First-principles data

A sheet of 3R-MoSe2 (space group R3m) (3 layers) was studied in PBE+D3(BJ) (remark: doubtful), where its electron affinity equals 4.1 eV.
Within DFT (PBE), a neutral Na vacancy in NaCd3 (space group No. 225) (32-atom cell, Cd-rich) is found to have a formation energy of 0.0 eV.
A neutral N vacancy (site 3 of 8) in SnGeSi4N8 (space group Pm) (28-atom cell, from the pure elements) was studied in PBE+D3 (remark: doubtful: it includes the strain energy of another functional's geometry), where its formation energy equals 2.7 eV.
Within DFT (PBE), Cu2AlN2I (space group No. 119) is found to have a formation energy of 0.1 eV per atom.
Within DFT (PBE), Y replacing Ta in a sheet of TaSe2 (8.33% Y) is found to have a work function of 5.5 eV.
Experiment gives SrCuSb (P63/mmc) a = 4.527, c = 8.752 Å (powder, X-ray diffraction). Within DFT (PBEsol), SrCuSb (space group No. 194) is found to have a lattice constant a of 4.473 Å and a lattice constant c of 8.752 Å.
Within DFT (PBEsol), a (1 0 0)-oriented Co2Sb surface (space group No. 129) (3.7 Å film) is found to have a magnetic moment of 0.9 μB per atom.
a (0 1 0)-oriented TaW surface (space group No. 65) (11.5 Å film) was studied in r2SCAN meta-GGA (remark: doubtful: it includes the strain energy of another functional's geometry), where its surface energy equals 2.9 J/m².
Ga substituting for Ge in HfTiSiGe (space group Pmmm) (12.5% Ga) was studied in DFT (PBE), where its density of states within about 0.4 eV of the Fermi level equals 0.583 states/eV per atom.
HfCoNiSi2 (space group No. 119) was studied in DFT (PBEsol), where its lattice constant a equals 3.688 Å and its lattice constant c equals 9.630 Å.
Within MACE-MPA-0 (machine-learned potential), a (0 0 1)-oriented rutile GeO2 surface (5.8 Å film) is found to have a surface energy of 0.9 J/m².
Within GFN1-xTB (tight binding), As replacing Ge in Si4Ge3C (space group No. 215) (1 in 12) is found to have a density of states within about 0.4 eV of the Fermi level of 0.118 states/eV per atom.
A neutral H interstitial defect in Ga3AsSb2 (space group No. 156) (24-atom cell) was studied in DFT (PBEsol), where its largest shift of a host atom equals 0.484 Å.
In experiments on AlN (P63mc), the volume is 10.43 Å³/atom (diffraction). Within DFT (PBEsol), AlN (space group F-43m) is found to have a volume of 10 Å³ per atom.
a (1 1 0)-oriented HfZr2N3 surface (space group No. 139) (9.2 Å film) was studied in DFT (PBE), where its mean distance to the nearest neighbour equals 2.212 Å, its distance between the film's outermost nuclei equals 7.019 Å and its shortest distance between two atoms equals 2.118 Å.
Within PET-MAD-S 1.6 (machine-learned potential), neutral antisite Cu on the Al sublattice (next to 9 Al and 3 Cu) in CuAl3 (space group No. 12) (48-atom cell, Cu-rich) is found to have a formation energy of -0.3 eV.
A neutral Ge vacancy in β-Ge3N4 (space group No. 176) (28-atom cell) was studied in DFT (PBEsol), where its calculated widest gap near the Fermi level equals 1.270 eV and its calculated gap between filled and empty levels equals 0.000 eV.
a (0 1 0)-oriented MgCd2C3N6 surface (space group No. 12) (15.5 Å film) was studied in DFT (PBEsol), where its ionization energy equals 5.0 eV.
PbSnI4 (space group P2/m) was studied in PBEsol+D3 (remark: doubtful: it includes the strain energy of another functional's geometry), where its formation energy equals -0.9 eV per atom.
Sn replacing Ge in cubic Mg2Ge (1 in 8) was studied in r2SCAN meta-GGA, where its lattice constant a equals 6.405 Å, its mean distance from the doped site to its 8 nearest neighbours equals 2.836 Å and its change in volume per atom equals 2.471 %.
Experiment gives Rb2S3 (Cmc21) a volume of 30.28 Å³/atom (diffraction). Within PET-OMAD-S (machine-learned potential), Rb2S3 (space group No. 36) is found to have a volume of 29 Å³ per atom.
TaMoN2 (space group No. 164) was studied in DFT (PBEsol), where its lowest optical phonon at the zone centre (negative if imaginary) equals 172.5 cm⁻¹.
Within DFT (PBE), a (1 1 0)-oriented MoCrAl surface (space group No. 107) (4.3 Å film) (remark: doubtful) is found to have a density of states within about 0.2 eV of the Fermi level of 1.103 states/eV per atom.
a (0 1 0)-oriented InGaPAs surface (space group No. 6) (18.3 Å film) was studied in HSE06@PBE, where its calculated band gap equals 1.6 eV.
Within LAK, Sb replacing Si (next to 3 Ge and 1 Si) in ordered Ge0.7Si0.3 (space group No. 8) (1 in 9) (remark: doubtful: it includes the strain energy of another functional's geometry) is found to have a substitution energy of 1.2 eV.
Within PBE0, a (11-20)-oriented ordered InP0.6Sb0.4 surface (space group No. 160) (4.3 Å film) is found to have an ionization energy of 5.8 eV.
Within DFT (PBEsol), RuIrPtNiAl4 (space group No. 47) is found to have a density of 10.40 g/cm³, a mean distance to the nearest neighbour of 2.534 Å, a lattice constant a of 3.022 Å, a lattice constant b of 5.812 Å, a lattice constant c of 5.956 Å and a mean distance from Pt to its 14 nearest neighbours of 2.785 Å.
Pb replacing In in Ba3In2O5F2 (space group No. 139) (1 in 4) was studied in vdW-DF-cx (remark: doubtful), where its net spin moment of the cell equals 0.122 μB and its largest spin moment on one atom equals 0.029 μB.
Within DFT-LDA, a freestanding sheet of In2GaSe3 (space group No. 8) (2 layers) (remark: doubtful) is found to have an ionization energy of 5.6 eV.
a (0 0 1)-oriented PtCuAl2 surface (space group No. 4) (4.8 Å film) was studied in DFT (PBEsol), where its calculated band gap equals 0.0 eV.
Within SevenNet-l3i5+D3(BJ) (machine-learned potential), GeSn2SiO8 (space group No. 10) is found to have a volume of 10 Å³ per atom.
Within DFT (PBEsol), F replacing N in Ti2NBr (space group No. 187) (under -1% of biaxial strain in the (0001) plane (on the ordered crystal's own axes), 1 in 9) is found to have a lattice constant a of 3.035 Å, a lattice constant c of 6.531 Å, a mean distance from the doped site to its 6 nearest neighbours of 2.316 Å and a change in volume per atom of 0.620 %.